{"compound": "BaCu2Se2", "space_group": "I41/amd", "measured": "BaCu2Se2 (Pnma): volume 21.75 Å³/atom (diffraction)", "method": "mBEEF", "volume per atom [Å³ per atom]": 29.0}
{"compound": "ordered In0.5Ga0.5BN2", "space_group": "I-42m, No. 121", "method": "r²SCAN", "volume per atom [Å³ per atom]": 9.2}
{"compound": "ordered MgZn0.5Cd0.5SnO4", "space_group": "Imm2, No. 44", "method": "HSE06", "volume per atom [Å³ per atom]": 12.1}
{"compound": "Cd3HgS2Te2", "space_group": "P3m1", "system": "+1% uniaxial strain along [0001]", "method": "Stillinger-Weber (force field)", "volume per atom [Å³ per atom]": 29.2}